crystal; space group; functional; result; expt.
Hf2CN4; P-3m1; PBEsol; "elastic constant C13 117.2 GPa; elastic constant C33 337.9 GPa; elastic constant C44 15.64 GPa; Poisson's ratio νH in the Hill approximation 0.413; speed of sound (longitudinal, polycrystalline) 5.153 km s⁻¹; polycrystalline transverse sound velocity 1.980 km s⁻¹"; -
Mn4FeNi5; P4/mmm; PBEsol; "elastic constant C13 176.5 GPa; elastic constant C33 199.6 GPa; elastic constant C44 123.1 GPa; largest on-site spin moment 3.430 Bohr magnetons; Poisson's ratio νH in the Hill approximation 0.357; speed of sound (longitudinal, polycrystalline) 5.584 km s⁻¹"; -
Ti3Au4Al; I4/mmm; PBEsol; "elastic constant C13 144.3 GPa; elastic constant C33 179.5 GPa; elastic constant C44 73.65 GPa; largest on-site spin moment 0.694 Bohr magnetons; Poisson's ratio νH in the Hill approximation 0.380; speed of sound (longitudinal, polycrystalline) 4.148 km s⁻¹"; -
ScCo2Sn; P4/mmm; r2SCAN; "elastic constant C13 88.76 GPa; elastic constant C33 216.0 GPa; elastic constant C44 81.30 GPa; largest on-site spin moment 0.928 Bohr magnetons; Poisson's ratio νH in the Hill approximation 0.256; speed of sound (longitudinal, polycrystalline) 5.550 km s⁻¹"; ScCo2Sn (Fm-3m): ordered moment 0.55 μB (for Co, magnetization at 5 K)
TaRh2Al; I4/mmm; PBEsol; "elastic constant C13 195.4 GPa; elastic constant C33 353.2 GPa; elastic constant C44 84.64 GPa; Poisson's ratio νH in the Hill approximation 0.346; speed of sound (longitudinal, polycrystalline) 5.434 km s⁻¹; polycrystalline transverse sound velocity 2.635 km s⁻¹"; -
CrIr2Zn; P4/mmm; PBEsol; "elastic constant C13 196.2 GPa; elastic constant C33 346.4 GPa; elastic constant C44 146.7 GPa; Poisson's ratio νH in the Hill approximation 0.284; speed of sound (longitudinal, polycrystalline) 5.316 km s⁻¹; polycrystalline transverse sound velocity 2.919 km s⁻¹"; -
SrLaTeSe; R3m; PBEsol; "elastic constant C13 41.91 GPa; elastic constant C33 75.50 GPa; elastic constant C44 45.46 GPa; Poisson's ratio νH in the Hill approximation 0.269; speed of sound (longitudinal, polycrystalline) 3.967 km s⁻¹; polycrystalline transverse sound velocity 2.231 km s⁻¹"; -
SrNiCu2; R-3m; PBEsol; "elastic constant C13 20.62 GPa; elastic constant C33 107.9 GPa; elastic constant C44 13.86 GPa; Poisson's ratio νH in the Hill approximation 0.303; speed of sound (longitudinal, polycrystalline) 4.277 km s⁻¹; polycrystalline transverse sound velocity 2.272 km s⁻¹"; -
Ir2NiO6; P4_2/mnm; PBEsol; "elastic constant C13 182.1 GPa; elastic constant C33 509.3 GPa; elastic constant C44 102.1 GPa; largest on-site spin moment 0.995 Bohr magnetons; Poisson's ratio νH in the Hill approximation 0.340"; -
Na2ScO6I; R-3; PBEsol; "elastic constant C13 73.99 GPa; elastic constant C33 206.9 GPa; elastic constant C44 54.91 GPa; Poisson's ratio νH in the Hill approximation 0.274; speed of sound (longitudinal, polycrystalline) 6.924 km s⁻¹; polycrystalline transverse sound velocity 3.863 km s⁻¹"; -
HfPtPd2; I4/mmm; PBEsol; "elastic constant C13 171.6 GPa; elastic constant C33 297.6 GPa; elastic constant C44 113.2 GPa; Poisson's ratio νH in the Hill approximation 0.317; speed of sound (longitudinal, polycrystalline) 4.647 km s⁻¹; polycrystalline transverse sound velocity 2.408 km s⁻¹"; -
Hf5ZrCo4; P4/mmm; PBEsol; "elastic constant C13 113.5 GPa; elastic constant C33 186.8 GPa; elastic constant C44 58.24 GPa; largest on-site spin moment 0.516 Bohr magnetons; Poisson's ratio νH in the Hill approximation 0.338; speed of sound (longitudinal, polycrystalline) 4.248 km s⁻¹"; -